Computed values

- Ca2UCdO6 (Fm-3m): DFT (PBEsol) (remark: doubtful) direction-averaged hole mass m_h (harmonic mean) 1.097 m0
- double perovskite Ba2YSbO6 (Fm-3m, no. 225): SCAN+rVV10 (remark: doubtful) direction-averaged hole mass m_h (harmonic mean) 1.356 m0
- tetragonal ordered SrZr0.75Hf0.25O3 (P4/mmm, no. 123), 2 GPa: DFT (PBEsol) (remark: doubtful) direction-averaged hole mass m_h (harmonic mean) 1.218 m0
- In2Al3As4Sb (Imm2): DFT (PBEsol) (remark: doubtful) direction-averaged hole mass m_h (harmonic mean) 0.120 m0
- NaBrF (I4/mmm): WC direction-averaged hole mass m_h (harmonic mean) 1.132 m0
- triclinic AlPTe2Se2 (P1, no. 1): AM05 (remark: doubtful) direction-averaged hole mass m_h (harmonic mean) 0.732 m0
- orthorhombic MgLaScO4 (Aem2, no. 39), in the MgLaLuO4 lattice: SCAN (remark: doubtful) direction-averaged hole mass m_h (harmonic mean) 2.429 m0
- alpha-tin monoselenide, under +6.75% shear between [100] and [001]: r²SCAN+rVV10 direction-averaged hole mass m_h (harmonic mean) 0.307 m0, strain energy 7.456 meV/atom, τ_shear 1.271 GPa [observed: unstrained SnSe (Pnma): hole mass = 0.35 m_e (photoemission)]
- C14H12N2O4 (P-1): r²SCAN+D3(BJ) (remark: doubtful: the cell may not be fully relaxed) direction-averaged hole mass m_h (harmonic mean) 3.748 m0
- 1T-tin diselenide (P-3m1, no. 164), -0.75% equibiaxial strain in (10-10): r²SCAN+D3(BJ) direction-averaged hole mass m_h (harmonic mean) 0.832 m0, strain energy 0.753 meV/atom, mean in-plane stress σ_∥ (positive = tensile) -0.581 GPa
- tetragonal ordered Ba0.5Sr0.5Cl2 (P4/mmm, no. 123), +0.8% equibiaxial strain in (110): r2SCAN meta-GGA direction-averaged hole mass m_h (harmonic mean) 1.156 m0, strain energy 0.705 meV/atom, mean in-plane stress σ_∥ (positive = tensile) 0.562 GPa
- Ca2ScAsO6 (Fm-3m): r2SCAN meta-GGA (remark: doubtful) direction-averaged hole mass m_h (harmonic mean) 1.177 m0
- monoclinic Cs2SrSnGeSe4 (Cm, no. 8): DFT (PBEsol) direction-averaged hole mass m_h (harmonic mean) 0.484 m0
- monoclinic C8H32B6CrO2 (P2_1/c, no. 14), 3 GPa: r2SCAN meta-GGA (remark: not the ground state; doubtful: the run may have ended in a false, metastable or unconverged electronic or spin state) direction-averaged hole mass m_h (harmonic mean) 8.982 m0, largest atomic spin magnetic moment 1.979 μB
- LuCuO3 (Pbcm): r2SCAN meta-GGA direction-averaged hole mass m_h (harmonic mean) 1.142 m0, median energy of optical excitations 2.829 eV
- orthorhombic RbLi2BrCl2 (Immm, no. 71): N12-SX (remark: doubtful) direction-averaged hole mass m_h (harmonic mean) 1.517 m0